According to hybrid DFT (HSE06), AuAlS2 (001) (C2/c) (5.8 Å thin film) has a calculated minimum vertical band gap of 3.021 eV. At the DFT-PBEsol level, SrIn2I4 (100) (C2/m) (6.1 Å thin film) shows a calculated minimum vertical band gap of 2.552 eV. At the EV93 level, BeZn4S3Te2 (R3m) shows a calculated minimum vertical band gap of 1.060 eV. At the HSE12s level, the (11-20) surface of LaYGeSe (R3m) (4.2 Å film) shows a calculated minimum vertical band gap of 0.974 eV. At the r2SCAN+D3(BJ)-ATM level, the (100) surface of Ag2InGaTe4 (I-42m) (6.3 Å film) shows a calculated minimum vertical band gap of 1.245 eV. In the lab, AgGa0.5In0.5Te2 (alloy, I-42d) shows a band gap of 1.16 eV (film, 295 K, optical absorption edge). According to hybrid DFT (HSE06), In3P2As (C2) has a calculated minimum vertical band gap of 1.008 eV. According to sX-LDA, GaAl2N3 (P31m) has a calculated minimum vertical band gap of 4.360 eV. In experiments on GaAl2N3 (alloy, P63mc), the band gap is 4.87 eV (film, optical transmittance and reflectance). According to HSE12s, a two-dimensional crystal of AgPbI3 (Cmc2_1) (1-layer) has a calculated minimum vertical band gap of 3.344 eV. According to TASK, a (111)-oriented film of Cs2ThI6 (film thickness ~14 Å, plane indexed on the ordered lattice, Cl replacing the outermost I atoms) has a calculated minimum vertical band gap of 4.266 eV. According to HISS, LiBa2CuP2 (P-6m2) has a calculated minimum vertical band gap of 1.510 eV and a reciprocal of the direction-averaged inverse hole effective mass of 0.248 m₀. According to hybrid DFT (HSE06), a sheet of Mo2STe3 (Pmn21) (1 layer) has a calculated minimum vertical band gap of 1.582 eV. At the r2SCAN+rVV10 level, KNa2VO4 (100) (I-42m) (11.5 Å thin film) shows a calculated minimum vertical band gap of 3.911 eV. According to HISS, YInSe3 (R3m) has a calculated minimum vertical band gap of 1.889 eV. According to hybrid DFT (HSE06), BeCd2SeTe2 (100) (I-4m2) (8.5 Å thin film) has a calculated minimum vertical band gap of 2.164 eV. According to hybrid DFT (HSE06), the (10-10) surface of SnGe (P63mc) (11.2 Å film, hydrogen-capped) has a calculated minimum vertical band gap of 0.935 eV. At the DFT (r2SCAN) level, HfGeN2O (010) (Cc) (12.3 Å thin film) shows a calculated minimum vertical band gap of 2.337 eV. At the hybrid DFT (HSE06) level, IrSb2 (010) (P2_1/c) (6.6 Å thin film) shows a calculated minimum vertical band gap of 0.834 eV. At the DFT (r2SCAN) level, Bi2SSe2 (001) (Pnma) (11.5 Å thin film) shows a calculated minimum vertical band gap of 1.713 eV. According to rVV10, SnAu2F8 (P-1) has a calculated minimum vertical band gap of 1.411 eV. At the hybrid DFT (HSE06) level, MgZrIrIn (F-43m) shows a calculated minimum vertical band gap of 1.851 eV. According to HISS, YNbN2O (010) (Pmc2_1) (18.5 Å thin film) has a calculated minimum vertical band gap of 3.764 eV. At the hybrid DFT (HSE06) level, CsLaTe2 (11-20) (R-3m) (4.7 Å thin film) shows a calculated minimum vertical band gap of 3.057 eV. At the hybrid DFT (HSE06) level, cesium tetrafluoroarsenate(III) (CsAsF4) (C2) shows a calculated minimum vertical band gap of 6.287 eV. At the hybrid DFT (HSE06) level, the (110) surface of Rb4HfTe4 (I-42m) (5.2 Å film) shows a calculated minimum vertical band gap of 2.640 eV.